DFT results

orthorhombic B4 Re3 Sc1 W2 [Pmmm, No. 47]
functional: DFT (r2SCAN)
atomic volume: 11.4 Å3/atom

monoclinic Pd2 S1 Se3 [P21, No. 4]
functional: r²SCAN+rVV10
atomic volume: 21.2 Å3/atom

rhombohedral Al2 Cd1 S4 [R3m, No. 160]
functional: DFT-PBE
ρ_calc: 3.48 g/cm³
energy above the convex hull of competing phases: 99 meV atom⁻¹
cohesion energy: 3.72 eV atom⁻¹
measured: Al2 Cd1 S4 (tetragonal, I-4): density 3.04 g/cm³ (experimental)

monoclinic Mn(HCO2)2 [P21/c, No. 14]
functional: r²SCAN+U+rVV10
formation energy: -1.22 eV atom⁻¹

monoclinic Cu5 Ge2 S7 [C2, No. 5]
functional: DFT-PBE
atomic volume: 18.6 Å3/atom

trigonal Co [P-3m1, No. 164]
functional: DFT-PBE
largest atomic magnetic moment: 1.73 Bohr magnetons
saturation magnetic polarisation J_s: 1.75 T
absolute value of the spin polarization at E_F: 71 %
magnetic energy difference ΔE = E_other − E_FM (lowest-energy other order): 58 meV per magnetic atom
measured: Co (P63/mmc): ordered moment 1.72 μB (for Co, 0 K, neutron diffraction), saturation magnetisation 1.759 T (300 K)

spinel CdIn2O4 [Fd-3m]
functional: r²SCAN+rVV10
ρ_calc: 6.99 g/cm³
energy above the convex hull of competing phases: -7 meV atom⁻¹
cohesion energy: 4.32 eV atom⁻¹
measured: density 6.92 g/cm³ (spinel, powder)

orthorhombic Ga4 Lu1 Yb1 [Pmmn, No. 59]
functional: DFT (r2SCAN)
atomic volume: 19.5 Å3/atom

rhombohedral C1 Hf2 Li2 N2 [R-3m, No. 166]
functional: DFT (r2SCAN)
atomic volume: 10.7 Å3/atom

monoclinic Al1 Cs1 O4 Ti1 [C2/m, No. 12]
functional: DFT-PBEsol
computed E_g: 4.16 eV

Rb4Co3FeO8 [P4mm]
functional: r²SCAN+U
computed lowest direct bandgap: 2.02 eV

tetragonal Eu2 H6 K1 Li2 [I4/mmm, No. 139]
functional: DFT (r2SCAN)
largest atomic magnetic moment: 6.69 Bohr magnetons
saturation magnetic polarisation J_s: 1.16 T
absolute value of the spin polarization at E_F: 99 %
magnetic energy difference ΔE = E_other − E_FM (lowest-energy other order): 0.0 meV per magnetic atom

cubic Cl6 Cr1 Cs2 In1 [Fm-3m, No. 225]
functional: r²SCAN+U
computed lowest direct bandgap: 1.32 eV

monoclinic Fe2 Se10 Sr7 [C2/m, No. 12], pH: 7
functional: a Pourbaix diagram (r²SCAN, with tabulated energies of ions and oxides)
energy above the Pourbaix hull at pH = 7 and E = 1.23 V: 3.26 eV atom⁻¹
fraction of non-O, non-H atoms dissolved or released as gas at pH 7 and 1.23 V: 90 %
volume of oxygen-bearing solid decomposition products relative to the original volume at 1.23 V and pH 7: 0.1

cubic B1 Be2 Cu1 [Fm-3m, No. 225]
functional: r²SCANh
atomic volume: 8.1 Å3/atom

cubic Mg3 N4 W1 [P-43m, No. 215]
functional: DFT (r2SCAN)
atomic volume: 19.6 Å3/atom